Simulation summary

formula & space group & case & method & remark & result & measured \\
\hline
Zr2S & P63/mmc, No. 194 & - & r²SCAN+SOC & - & near-Fermi-level density of states (DOS, window half-width ≈ 0.2 eV) 0.390 states/eV per atom & - \\
CaBePH & P3m1, No. 156 & - & HSEsol & - & atomic volume 13.2 Å³ per atom & - \\
NiCuGaAl & F-43m & - & LDA & - & atomic volume 11.9 Å³ per atom & - \\
ordered In0.6Al0.4Sb0.6As0.4 & Cm, No. 8 & - & revPBE0 & - & calculated Eg^dir 1.455 eV & - \\
Lu3AlO6 & Cmc21, No. 36 & +2.4% biaxial strain in the (100) plane & r²SCAN & - & me* 0.37 m₀ & - \\
Sr3Lu2O5Te & P4/mmm, No. 123 & - & r²SCAN & - & atomic volume 19.0 Å³ per atom & - \\
Ga4AlInN6 & Cmmm & +1.6% uniaxial strain along [001], other dimensions held & PBEsol & without LO-TO splitting & highest optical phonon frequency at Γ 663 cm⁻¹ & - \\
In6AlSb6As & R3m, No. 160 & at 2 GPa & PBEsol & - & near-Fermi-level density of states (DOS, window half-width ≈ 0.4 eV) 0.060 states/eV per atom & - \\
ZrNbSe3Te & Pm, No. 6 & +1.5% biaxial strain in the (001) plane & r²SCAN+rVV10 & - & near-Fermi-level density of states (DOS, window half-width ≈ 0.4 eV) 0.525 states/eV per atom; ΔE vs. the undeformed cell 4.785 meV/atom; average in-plane stress (tensile positive) 1.925 GPa & - \\
NaSbV4O12 & P-1, No. 2 & +3% biaxial strain in the (001) plane & vdW-DF-cx & - & calculated Eg^dir 1.713 eV & - \\
RhCuIn3 & I4mm, No. 107 & - & LDA & - & near-Fermi-level density of states (DOS, window half-width ≈ 0.2 eV) 0.429 states/eV per atom & - \\
VNiSi & P63/mmc, No. 194 & - & PBEsol & - & formation enthalpy -0.56 eV atom⁻¹ & - \\
CaGeS2O8 & R-3m, No. 166 & - & SCAN & - & directionally averaged hole effective mass (harmonic mean) 1.365 m₀ & - \\
MgHF & Pmn21, No. 31 & - & PBEsol & - & atomic volume 10.6 Å³ per atom & - \\
TlAlPAs & Pmm2, No. 25 & - & MACE-MPA-0 (machine-learned potential) & - & atomic volume 25.4 Å³ per atom & - \\
BaNiCu2 & R-3m, No. 166 & - & HISS & - & calculated energy band gap 0.00 eV & - \\
VCl3 & C2/c, No. 15 & at 2 GPa & rev-vdW-DF2 & - & maximum spin magnetic moment on a single atom 1.858 μ_B & - \\
TaPdCuIn & F-43m, No. 216 & - & LDA & - & atomic volume 15.4 Å³ per atom & - \\
C6H16O14 & P-1, No. 2 & at 2 GPa & rVV10 & - & directionally averaged hole effective mass (harmonic mean) 1.916 m₀ & - \\
N & Immm, No. 71 & at 3 GPa & MS0 & - & calculated energy band gap 7.53 eV & N2 (Pa-3): optical gap 8.5 eV (film, 6 K, VUV absorption) \\
In6N4PAs & P3m1 & -2% biaxial strain in the (0001) plane & r²SCAN & - & strain along the (0001) plane normal 1.360 % & - \\
SrCuSe2 & Cmcm & - & MACE-MPA-0 (machine-learned potential) & - & arithmetic mean of the Voigt and Reuss shear moduli 14.22 GPa; polycrystalline Young's modulus (Hill) 37.89 GPa; Poisson's ratio (Voigt–Reuss–Hill average) 0.332; polycrystalline longitudinal elastic wave velocity vl 3.433 km s⁻¹; aggregate shear-wave velocity VS 1.720 km s⁻¹; Debye temperature from elastic constants 192.2 K & - \\
Fe3As & Pm-3m & - & r²SCAN & - & lattice parameter along the a axis 3.706 Å; ρ 7.907 g cm⁻³; mean NN distance 2.621 Å; minimum distance from Fe to any other atom 2.621 Å & - \\
ZnHg2SSe2 & Cmc21, No. 36 & - & PBEsol & - & atomic volume 25.3 Å³ per atom & - \\